DFT results

| crystal | space group | case | expt. | theory | remark | result |
|---|---|---|---|---|---|---|
| Ni2CoSi6(100) surface | I4/mmm, No. 139 | 3.8 Å thick layer | - | DFT-r2SCAN | - | surface energy γ 1.64 J/m2 |
| CoMnP(010) surface | Pnma, No. 62 | 5.1 Å thick layer | - | PET-OMat-S (machine-learned potential) | - | surface energy γ 2.08 J/m2 |
| MoZrN2 | P-6m2, No. 187 | C_N, on 1 of 18 sublattice sites | - | DFT-PBE | - | energy of substitution 0.63 eV |
| sodium zinc antimonide | - | slab cut parallel to the (100) plane, about 11 Å thick, with indium in place of the outermost sodium | - | DFT-r2SCAN | - | calculated VBM–CBM gap 0.00 eV |
| ZnK4CSe | R3m, No. 160 | - | - | r²SCAN+SOC | - | calculated VBM–CBM gap 0.17 eV |
| Si7C | Amm2 | - | - | DFT (LDA) | - | near-Fermi-level density of states (DOS, window half-width ≈ 0.4 eV) 0.112 states/eV per atom |
| Al2YScN4 | P3m1, No. 156 | - | - | PET-OMAD-S+D3(BJ) (machine-learned potential) | - | mean atomic volume 12.9 Å^3/atom |
| Al5Cu3Ag2(010) surface | C2/m, No. 12 | 8.3 Å thick layer | - | DFT-PBEsol | - | surface energy γ 1.31 J/m2 |
| La2Mg17 | P6_3/mmc, No. 194 | In_Mg (12-fold site), on 1 of 34 sublattice sites | - | DFT-PBE | - | near-Fermi-level density of states (DOS, window half-width ≈ 0.4 eV) 0.449 states/eV per atom |
| MoW2S4Se2 | - | 2D form | - | revTPSS | - | hole effective mass (harmonic mean over directions) 0.494 m_0 |
| ordered In0.5GaAl0.5O3 | R3, No. 146 | neutral Ga_Al, 40-site supercell, all Δμ = 0 relative to the elemental phases | - | SevenNet-0 (machine-learned potential) | - | formation enthalpy 2.88 eV |
| Sb2SeTe2 | R3m | sheet, 2 layers | - | PBE+D3(BJ)+SOC | doubtful | valence band maximum below the vacuum level 5.23 eV |
| HfSeTe | P3m1, No. 156 | 2D form, 5-layer | - | PBE+D3(BJ) | - | energy of cleavage 0.48 J/m2 |
| TaMoS4 | P-6m2 | - | - | r²SCAN+rVV10 | - | formation energy per atom -1.16 eV atom⁻¹ |
| ordered Ba0.5Ca0.5ZrO3 | I-42m, No. 121 | - | - | MACE-MPA-0 (machine-learned potential) | - | formation energy per atom -3.35 eV atom⁻¹ |
| zinc tungsten oxide | P2/c, No. 13 | - | - | DFT-HSE06 | - | calculated widest gap in the density of states around EF 4.435 eV; calculated occupied-unoccupied gap 4.435 eV |
| SnPb4Se5 | I4/mmm, No. 139 | - | - | SevenNet-l3i5 (machine-learned potential) | - | bulk modulus B0 46 GPa |
| zinc blende cadmium(II) sulfide(110) surface | - | 10.5 Å thick layer | CdS (P63mc): electron affinity = 4.8 eV (single crystal, photoemission) | DFT-PBE | - | EA 4.41 eV |
| Al2GaLa2As | Imm2, No. 44 | neutral As_Ga, supercell of 30 atoms | - | DFT-PBEsol | - | near-Fermi-level density of states (DOS, window half-width ≈ 0.4 eV) 0.395 states/eV per atom |
| SnBa(100) surface | Cmcm, No. 63 | 10.7 Å thick layer | - | DFT-PBEsol | - | near-Fermi-level density of states (DOS, window half-width ≈ 0.2 eV) 0.961 states/eV per atom |
| TiAl2 | Cmmm | neutral Ti-on-Al antisite (site 1 of 3), 36-atom cell, Ti-rich | - | DFT-PBE | - | formation enthalpy -0.05 eV |
| BaAgBi | P63/mmc | K substituting for Ba, 1 in 8 | - | DFT-PBE | doubtful: it includes the strain energy of another functional's geometry | energy of substitution 1.43 eV |
| Y2AlSnSi2 | C2/m | - | - | DFT-PBEsol | - | shortest interatomic distance 2.662 Å |
| FeNi | - | slab cut parallel to the (110) plane, ~9 Å thick ({100} of the parent cubic lattice), outermost Fe replaced by Ru | - | DFT-PBEsol | doubtful | near-Fermi-level density of states (DOS, window half-width ≈ 0.2 eV) 1.115 states/eV per atom; spin polarisation near the Fermi level -19.50 % |